Computed values

| formula | symmetry | case | functional | remark | result | expt. |
|---|---|---|---|---|---|---|
| GaSe | P-6m2 | sheet, 1 layer | HSE06@PBE | - | calculated minimum direct band gap 2.950 eV | bulk GaSe (ε, P-6m2): smallest direct gap 2.13 eV (single crystal, 4.2 K, magneto-optical absorption) |
| TiZr2Si3O12 | P2, #3 | - | MACE-MPA-0 (machine-learned potential) | - | G_VRH 19.97 GPa; Young's modulus E in the Hill approximation 53.46 GPa; maximum phonon frequency at Γ (simulation cell) 982.4 cm^-1; excess enthalpy over a mechanical mixture of P2 TiSiO4 and P2 ZrSiO4 -13.32 meV per atom; isotropic Poisson ratio (VRH) 0.339; longitudinal wave velocity of the polycrystalline aggregate 5.338 km/s | - |
| ordered PtGe0.5Si0.5 | Pmc21, #26 | neutral Pt-site vacancy (V_Pt) (next to 4 Ge, 4 Pt and 2 Si), supercell of 32 atoms | r2SCAN | - | mean density of states in a window of roughly ±0.4 eV centred on E_F 0.242 states/eV per atom | - |
| H2ZnO2 | P-3m1 | sheet, 3 layers | PBE+D3(BJ) | - | electron affinity (EA) 1.51 eV | - |
| NbWSi4 | C2/m, #12 | Re-on-Nb substitution (Re_Nb), 1-in-6 replacement | MACE-MPA-0 (machine-learned potential) | - | ΔE_sub 0.31 eV | - |
| Mg3ZnSn2Si2N8 | C2 | - | PBE | - | ρ 4.561 g/cm³; mean distance to the closest neighbouring atom 1.891 Å; lattice constant a 6.676 Å; lattice parameter b 8.888 Å; c 6.676 Å; lattice angle β of the conventional cell 90.00 deg | - |
| ordered Ga0.8Al0.2P | I-4m2, #119 | (100) slab, 7.8 Å thick | RPBE | - | calculated minimum direct band gap 1.894 eV | - |
| TiNbAl6 | Cmmm | - | PBE | - | mean density of states in a window of roughly ±0.4 eV centred on E_F 0.335 states/eV per atom | - |
| Hf4SeS3Te4 | - | neutral Se-on-Te antisite (site 1 of 2) in a sheet, 36-atom cell | PBEsol | - | WF 4.77 eV | - |
| layered LiTiO2 | R-3m | - | PBEsol | - | lattice constant a 2.878 Å; c 14.82 Å | - |
| CoLaO3 | R-3c, #167 | neutral Co-site vacancy (V_Co), supercell of 40 atoms | PBE | doubtful | DOS spin polarization near E_F -65.14 %; total magnetic moment per cell 11.86 Bohr magnetons; maximum local spin moment 2.048 Bohr magnetons | - |
| VTaC2 | P4/mmm, #123 | (110) slab, 8.6 Å thick | WC | doubtful: it includes the strain energy of another functional's geometry | specific surface energy 1.67 J m⁻² | - |
| ReTe2 | Pa-3, #205 | - | MACE-MPA-0 (machine-learned potential) | - | formation enthalpy 0.18 eV atom⁻¹ | - |
| ordered ZnHf0.75Zr0.25O3 | R3, #146 | - | PBE | doubtful: it includes the strain energy of another functional's geometry | excess enthalpy over a mechanical mixture of R3c ZnZrO3 and R3c ZnHfO3 0.141 meV per atom | - |
| beta-InSe | P63/mmc | sheet, 3 layers | PBE+D3(BJ) | - | ionisation energy 5.51 eV | - |
| TaAsP | C2/m | (100) surface, 12.1 Å film | r2SCAN | - | specific surface energy 1.67 J m⁻² | - |
| cubic SrF2 | Fm-3m | - | vdW-DF | - | average volume per atom 17.6 Å3/atom | volume 15.54 Å³/atom (diffraction) |
| Ni2CeGe2 | I4/mmm, #139 | (100) slab, 4.1 Å thick | MACE-MPA-0 (machine-learned potential) | - | specific surface energy 1.22 J m⁻² | - |
| chalcopyrite GaAgTe2 | - | - | r2SCAN | - | calculated widest gap in the density of states around E_F 0.747 eV; calculated energy separation between the highest filled and lowest empty states 0.747 eV | band gap 1.36 eV |
| Fe3C | - | (100)-cut slab, ca. 8 Å thick, outermost iron exchanged for ruthenium | r2SCAN | - | WF 4.24 eV | - |
| In4PSbAs2 | Pmm2 | - | PBEsol | - | average volume per atom 29.0 Å3/atom | - |
| Sn4Ge5Si5 | P1, #1 | neutral Sn-on-Ge antisite (Sn_Ge) (site 3 of 5), supercell of 28 atoms | r2SCAN | - | mean density of states in a window of roughly ±0.4 eV centred on E_F 0.024 states/eV per atom | - |
| wurtzite AlAs | P63mc | (11-20) surface, 8.0 Å film | PBEsol | - | specific surface energy 0.72 J m⁻² | - |
| SnZrS4 | P2/m, #10 | 2D sheet, N = 2 layers | optB88-vdW | - | cleaving energy 0.42 J m⁻² | - |